Calculations on rhombohedral MoNiF6 (No. 148) with GGA-PBE yield an E_form of -2.17 eV atom⁻¹.
With r²SCAN, we obtain for orthorhombic Ag2Ca (No. 74) an E_form of -0.28 eV atom⁻¹. Experimentally, it has a formation enthalpy of -72.31 kJ/mol (KHg2 type, solution calorimetry).
Calculations on tetragonal Mn2TiN (No. 129) with r²SCAN+rVV10 yield an E_form of -0.96 eV atom⁻¹.
With r²SCAN, we obtain for tetragonal CrFeCa2O4 (No. 139) an E_form of -2.43 eV atom⁻¹.
With r²SCAN, we obtain for rhombohedral Ni5Ba6O15 (No. 155) an E_form of -2.02 eV atom⁻¹.
Calculations on 1T-titanium ditelluride with rev-vdW-DF2 yield an E_form of -0.71 eV atom⁻¹. In the lab, it shows a formation enthalpy of -50.9 kcal/mol, or -0.736 eV/atom.
With GGA-PBE, we obtain for cubic Ni2BaF6 (No. 225) an E_form of -2.42 eV atom⁻¹.
Calculations on rhombohedral InBS3 (No. 167) with r²SCAN yield an E_form of -0.55 eV atom⁻¹.
Calculations on triclinic MnAgF4 (No. 2) with r²SCAN+rVV10 yield an E_form of -2.30 eV atom⁻¹.
Calculations on orthorhombic Ga4Ir4Y3 (No. 71) with r²SCAN yield an E_form of -0.82 eV atom⁻¹.
With HSEsol, we obtain for orthorhombic Ba3GeTeS4 (No. 62) an E_form of -1.72 eV atom⁻¹.
With r²SCAN+rVV10, we obtain for monoclinic IrSeBr (No. 12) an E_form of -0.34 eV atom⁻¹.
Calculations on orthorhombic TiFeCsO4 (No. 51) with r²SCAN+U yield an E_form of -2.41 eV atom⁻¹.
With r²SCAN, we obtain for cubic tungsten trioxide (WO3) (No. 221) an E_form of -2.25 eV atom⁻¹. As measured, WO3 (Pm-3m) has a formation enthalpy of -843 kJ/mol (ReO3 type).
Calculations on hexagonal BaAg3S2F (No. 187) with r²SCAN yield an E_form of -1.32 eV atom⁻¹.
With r²SCAN, we obtain for orthorhombic CoVTa2B4 (No. 38) an E_form of -0.64 eV atom⁻¹.
With r²SCAN+rVV10, we obtain for orthorhombic lead(II) oxide (PbO) (No. 72) an E_form of -1.26 eV atom⁻¹. In the lab, PbO (phase not stated) shows a formation enthalpy of -215 kJ/mol (298 K).
Calculations on monoclinic W2CoZnO8 (No. 3) with r²SCAN+U yield an E_form of -2.02 eV atom⁻¹.
With r²SCAN, we obtain for orthorhombic RhNiP (No. 62) an E_form of -0.67 eV atom⁻¹.
Calculations on NaBiF6 (R-3) with GGA-PBE yield an E_form of -2.17 eV atom⁻¹.
With GGA-PBE, we obtain for chalcopyrite cadmium tin arsenide an E_form of -0.14 eV atom⁻¹. Experiment gives CdSnAs2 (I-42d) a formation enthalpy of -60.7 kJ/mol.
Calculations on tetragonal HfNiN2 (No. 141) with r²SCAN yield an E_form of -1.02 eV atom⁻¹.
Calculations on Ni3Si2O5(OH)4 (P31m) with r²SCAN+rVV10 yield an E_form of -1.81 eV atom⁻¹.
Calculations on orthorhombic ThI2Cl2 (No. 24) with GGA-PBE yield an E_form of -1.68 eV atom⁻¹.
With r²SCAN, we obtain for Fe2SeS3 (Pm) an E_form of -0.44 eV atom⁻¹.
With GGA-PBE, we obtain for CeOs2B2 (Fddd) an E_form of -0.46 eV atom⁻¹.
Calculations on orthorhombic MnLiRbO2 (No. 38) with r²SCAN yield an E_form of -1.78 eV atom⁻¹.
Calculations on monoclinic MoRhCl6 (No. 13) with r²SCAN+rVV10 yield an E_form of -1.10 eV atom⁻¹.
Calculations on rhombohedral Ni4CuO8 (No. 166) with r²SCAN yield an E_form of -0.93 eV atom⁻¹.
Calculations on tetragonal MnCsSbAs (No. 139) with r²SCAN yield an E_form of -0.51 eV atom⁻¹.
Calculations on CsV2HS2 (P-3m1) with r²SCAN+rVV10 yield an E_form of -0.80 eV atom⁻¹.
Calculations on Ra2TiPoO6 (Imm2) with r²SCANh yield an E_form of -2.59 eV atom⁻¹.